Calculated properties

With PBEsol, we obtain for Cs₂TeO₄ (space group I4̄2m, No. 121) a mean electron mass of 0.83 m_e.
Experiment gives NiSi (Pnma) a volume of 12.10 Å³/atom (diffraction). With BEEF-vdW, we obtain for NiSi (nickel silicide) (space group P6₃/mmc, No. 194) a volume of 13 Å³/atom.
With HISS, we obtain for ScRhGa5 (space group P4/mmm) a calculated band gap of 0.0 eV.
With r2SCAN, we obtain for ordered BePbP₁.₅Sb₀.₅ (space group C2, No. 5) a density of states within about 0.2 eV of the Fermi level of 0.045 states/eV per atom.
With TPSS, we obtain for Ba2CdCu (space group R3m) a density of states within about 0.2 eV of the Fermi level of 0.864 states/eV per atom and a mean Fermi velocity of 3.892 10⁵ m/s.
With PBEsol, we obtain for TaTi2Mo5 (space group I4/mmm) an energy of formation of -0.1 eV/atom.
Calculations on ordered Hf₀.₅Zr₀.₅GeO₄ (space group I4̄m2, No. 119) (+0.8% biaxial strain parallel to (100)) with PBEsol yield a volume of 12 Å³/atom.
With HSE06, we obtain for ordered AgIn₀.₅Ga₀.₅Se₀.₅Te₁.₅ (space group P1, No. 1) (under 4 GPa) (remark: without LO-TO splitting) a top optical phonon of 248 cm-1.
Experiment gives TiAl (P4/mmm) a formation enthalpy of -72.7 kJ/mol. With r2SCAN+rVV10+SOC, we obtain for TiAl (space group P21/m) an energy of formation of -0.4 eV/atom.
Calculations on CN (space group Pnnm, No. 58) (+1% axial strain in the [010] direction) with PBEsol yield a volume of 6 Å³/atom.
Calculations on Cu₃VS₃Se (space group R3m, No. 160) with HSE06 yield a volume of 21 Å³/atom.
With PBEsol, we obtain for VMoSi₄ (vanadium molybdenum silicide) (space group C2/m, No. 12) (lattice fixed to that of TaMoSi₄) a density of states within about 0.2 eV of the Fermi level of 0.380 states/eV per atom, a Drude plasma energy (mean over directions) of 3.406 eV and a resistivity times mean free path, ρλ (mean over directions) of 17.61 10⁻¹⁶ Ω m².
With SCAN+rVV10, we obtain for the Zn-Ag-Ga compound Zn₂AgGa (space group P4/mmm, No. 123) a volume of 15 Å³/atom.
With MACE-MPA-0 (machine-learned potential), we obtain for SrNiSeO₆ (space group P312, No. 149) (remark: without LO-TO splitting) a top optical phonon of 638 cm-1.
Calculations on CaIn₂Si₂ (calcium indium silicide) (space group P3̄m1, No. 164) with PBEsol yield a bulk modulus of 53 GPa.
Calculations on the Ta-Ni compound TaNi (space group P4/nmm, No. 129) (+0.75% biaxial strain parallel to (001)) with LDA yield a density of states within about 0.2 eV of the Fermi level of 0.572 states/eV per atom, a mean Fermi velocity of 4.329 10⁵ m/s, an energy relative to the unstrained cell of 1.578 meV/atom and a mean in-plane stress, positive in tension of 2.450 GPa.
With AM05, we obtain for BeHg₃Te₄ (beryllium mercury telluride) (space group P4̄3m, No. 215) an energy of formation of -0.2 eV/atom.
Calculations on brookite TiO₂ (space group Pbca, No. 61) (-0.8% axial strain in the [001] direction) with PBEsol yield an energy relative to the unstrained cell of 0.450 meV/atom and a uniaxial stress, positive in tension of -1.679 GPa.
With PBEsol, we obtain for CsLi₂P (cesium lithium phosphide) (space group R3̄m, No. 166) a lowest optical phonon at the zone centre (negative if imaginary) of 38.32 cm⁻¹.
Experimentally, BiAlO3 (R3c) has a static permittivity of 94.2 (rhombohedral, ceramic, 298 K). With r2SCAN+D3(BJ), we obtain for rhombohedral BiAlO3 (space group R3c) a static permittivity of 51.
With r2SCANh+SOC, we obtain for ordered In₀.₄Al₀.₆P (space group R3m, No. 160) a calculated band gap of 2.1 eV.
Experimentally, HfSe2 (P-3m1) has a band gap of 1.1 eV. With HSE06+D3(BJ), we obtain for 1T-HfSe2 (space group P-3m1) a calculated band gap of 1.2 eV.
As measured, CdO (monteponite, Fm-3m) has a formation enthalpy of -258.2 kJ/mol. Calculations on wurtzite CdO (space group P63mc) with r2SCAN yield an energy of formation of -1.2 eV/atom.
With RS-DDH, we obtain for ordered HfSi₀.₅Ge₀.₅O₄ (space group C222, No. 21) a calculated band gap of 6.2 eV.
Calculations on PtTe₂ (platinum telluride) (space group P3̄m1, No. 164) with r2SCAN+D3(BJ) (remark: without LO-TO splitting) yield a top optical phonon of 171 cm-1.
With r2SCAN, we obtain for ordered YSn₀.₇₅Ge₀.₂₅ (space group Cm, No. 8) a density of states within about 0.4 eV of the Fermi level of 0.500 states/eV per atom, a highest zone-centre vibration of the computed cell of 190.2 cm⁻¹ and an energy of mixing from YSn and YGe in the Cmcm structure of 25.48 meV/atom.
Calculations on the Pd-Tl compound Pd₂Tl₃ (space group P3̄m1, No. 164) with r2SCAN-L yield an energy of formation of -0.1 eV/atom.
With PET-OMat-S (machine-learned potential), we obtain for ordered CuS₀.₅Te₀.₅ (space group P4̄m2, No. 115) (remark: without LO-TO splitting) a top optical phonon of 311 cm-1.
With r2SCAN, we obtain for Hf₈CN (space group Fm3̄m, No. 225) a density of states within about 0.2 eV of the Fermi level of 1.045 states/eV per atom.
With PBEsol, we obtain for ZrNi₂P₂ (zirconium nickel phosphide) (space group P3̄m1, No. 164) a shear modulus (Hill average) of 75.39 GPa, a Young's modulus (Hill average) of 197.8 GPa, an elastic constant C11 of 273.3 GPa, an elastic constant C12 of 111.8 GPa, an elastic constant C13 of 131.7 GPa and an elastic constant C33 of 281.6 GPa.
Calculations on Au₂CaSiS₄ (space group Pmn2₁, No. 31) with DD-PBE0+SOC yield a calculated band gap of 2.9 eV.
Calculations on InAl₂PAs₂ (space group P3m1, No. 156) (+1% axial strain in the [0001] direction) with r2SCAN yield a lowest optical phonon at the zone centre (negative if imaginary) of 54.02 cm⁻¹, a mean lattice thermal conductivity at 300 K of 21.92 W/(m K), a lattice thermal conductivity across the c axis at 300 K of 25.75 W/(m K), a lattice thermal conductivity along the c axis at 300 K of 14.25 W/(m K) and a mean lattice thermal conductivity at 300 K with a single isotope of each element of 21.94 W/(m K).